Computed values

Mg2BeBN3 (P63/mmc) / mTASK / effective mass of electrons: 0.35 m_e
KNaNb2O6 (Pm) / r²SCAN / atomic volume: 13 Å^3/atom
GaAl3BP5 (R3m) / r²SCAN / effective mass of electrons: 0.22 m_e
Mg3Sr (Fm-3m) / vdW-DF / atomic volume: 29 Å^3/atom
Cd4S3Se (Pmm2) / Stillinger-Weber (force field) / atomic volume: 26 Å^3/atom
Zr2Co2Au (Immm) / r²SCAN / formation energy from the elements: -0.3 eV atom⁻¹
Sn2AsS (R-3m) / HSE06 (remark: doubtful: it includes the strain energy of another functional's geometry) / formation energy from the elements: -0.1 eV atom⁻¹
Pd2Ga3 (P-3m1), on the lattice of Pd2Al3 / r²SCAN / mean nearest-neighbor separation: 2.518 Å / avg. 1NN shell distance (Ga site): 2.750 Å
Rb2NaHgF6 (Fm-3m), on the lattice of Rb2NaZnF6 / r²SCAN / lowest zone-center optical phonon frequency (negative if imaginary): -26.70 cm-1
rhombohedral LaAlO3, -4.5% biaxial strain in the (0001) plane, other dimensions held / r²SCAN / mean nearest-neighbor separation: 1.984 Å / minimum first-shell distance around O: 1.839 Å / longest O–X distance (X = first-shell neighbor): 1.839 Å
HfW3C2As2 (P3m1) / r²SCAN / D(E) averaged from about 0.2 eV below to about 0.2 eV above E_F: 0.432 states/eV per atom
YIn5O9 (Cm) / r²SCAN / ⟨ε_∞⟩: 4.613 / isotropically averaged refractive index n(λ → ∞): 2.148
Na2H2S (C2/c) / GGA-PBEsol / elastic Debye temperature θ_D: 379.3 K
In5Ga2P5As2 (R3m), at 3 GPa / GW (G0W0 from PBE) / calculated band gap E_g: 1.0 eV
Zr8Fe3Ni (P422) / HSE06 / atomic volume: 19 Å^3/atom
MgTi2Cu3 (P4/mmm) / GGA-PBEsol / C13: 98.25 GPa / C33: 143.4 GPa / C44: 68.54 GPa / maximum atom-resolved spin moment: 0.416 μB / Poisson's ratio (Voigt–Reuss–Hill average): 0.331 / v_L (polycrystal): 5.291 km/s
In6N5As (P31m) / SevenNet-0+D3(BJ) (machine-learned potential) / lowest zone-center optical phonon frequency (negative if imaginary): 53.26 cm-1
AgAlSnSe4 (I-4) / BEEF-vdW / atomic volume: 29 Å^3/atom
Bi2In2STe5 (R3m) / r²SCAN+rVV10 (remark: without LO-TO splitting) / highest phonon wavenumber at q = 0 (without LO–TO splitting): 213 cm-1
Cd2OS (P3m1) / r²SCAN / unit-cell parameter a: 3.858 Å / unit-cell parameter c: 6.356 Å / ρ: 5.530 g cm⁻³ / mean nearest-neighbor separation: 2.284 Å / minimum first-shell distance around O: 2.183 Å / longest O–X distance (X = first-shell neighbor): 2.296 Å
ZrIrIn5 (P4/mmm) / GGA-PBEsol / room-temperature resistivity: 28 uOhm cm
SrMoF6 (P312), -0.8% biaxial strain in the (11-20) plane / HSE06 / maximum atom-resolved spin moment: 1.288 μB / strain energy E_s: 0.265 meV/atom / mean biaxial stress (tension positive): -0.299 GPa
Al4Sb3P (P-43m) / GGA-PBEsol / atomic volume: 27 Å^3/atom
Zn5Se3STe (Cm) / r²SCAN0 / calculated band gap E_g: 3.0 eV
Ba2Mg2P2O (I4/mmm) / r²SCAN / atomic volume: 22 Å^3/atom
zinc-blende CdSe (F-43m) / SevenNet-0 (machine-learned potential) / atomic volume: 30 Å^3/atom; vs observed: CdSe (P63mc): volume 28.05 Å³/atom (diffraction)
AlSiS3 (C2/m) / HSE06+D3(BJ) / formation energy from the elements: -0.9 eV atom⁻¹
In2Al5Sb7 (R3m) / r²SCAN / C13: 27.02 GPa / C33: 103.0 GPa / C44: 25.56 GPa / Poisson's ratio (Voigt–Reuss–Hill average): 0.264 / theoretical Vickers hardness (H_v, empirical model): 4.397 GPa / v_L (polycrystal): 4.417 km/s
KAgZnS2 (P2/c) / DD-RSH-CAM / calculated minimum vertical band gap: 3.497 eV
Pb2Zn2SSe3 (R3m) / TASK / calculated minimum vertical band gap: 1.984 eV
Pb2SrHf2O7 (I4/mmm) / HISS+SOC / effective mass of electrons: 0.63 m_e
Ga3Al2Bi5 (C2) / LDA / D(E) averaged from about 0.4 eV below to about 0.4 eV above E_F: 0.058 states/eV per atom